How well do first-principles methods describe Cs2O (R-3m)?

### Direct gap
| source | value | notes |
|---|---|---|
| HSE06@PBE | 2.33 eV | calculated |
| GGA-PBEsol | 1.01 eV | calculated |
| AM05 | 1.33 eV | calculated |
| DFT-LDA | 0.90 eV | calculated |
| GW (G0W0@PBE) | 1.42 eV | calculated |
| r2SCAN meta-GGA | 1.24 eV | calculated |
| HSE06 hybrid DFT | 2.13 eV | calculated |
| GGA-PBE | 0.99 eV | calculated |
| PBE+D3(BJ) | 1.02 eV | calculated |
| PBEsol+D3(BJ) | 1.04 eV | calculated |
| PBE0@PBE | 3.04 eV | calculated |
| revPBE | 1.15 eV | calculated |
| GLLB-SC | 4.06 eV | calculated |
| PBE0 | 2.59 eV | calculated |
| measured | 2.2 eV | smallest direct gap, powder, 4.2 K, optical absorption |

### Cohesive energy
| source | value | notes |
|---|---|---|
| GGA-PBE | 2.5 eV/atom | calculated |
| measured | 2.58 eV per atom | heats of formation |
| measured | 173 kcal/mol, or 2.501 eV per atom | atomization energy per formula unit |
| measured | 723 kJ/mol, or 2.5 eV per atom | atomization energy of the solid, per formula unit |
| measured | 2.47 eV per atom | atomization enthalpy at 298 K, from measured heats, thermochemical cycle |

### Formation energy
| source | value | notes |
|---|---|---|
| GGA-PBE | -0.995 eV/atom | calculated |
| HSE06 hybrid DFT | -0.91 eV/atom | calculated |
| MACE-MPA-0 (machine-learned potential) | -1.078 eV/atom | calculated |
| SevenNet-l3i5 (machine-learned potential) | -0.992 eV/atom | calculated |
| measured | -346 kJ/mol, or -1.195 eV/atom | formation enthalpy, hexagonal, 298 K |
| measured | -82.7 kcal/mol, or -1.2 eV/atom | formation enthalpy, 298 K |
| measured | -82.1 kcal/mol, or -1.19 eV/atom | formation enthalpy, 298 K |
| measured | -81 kcal/mol, or -1.17 eV/atom | formation enthalpy, 298 K |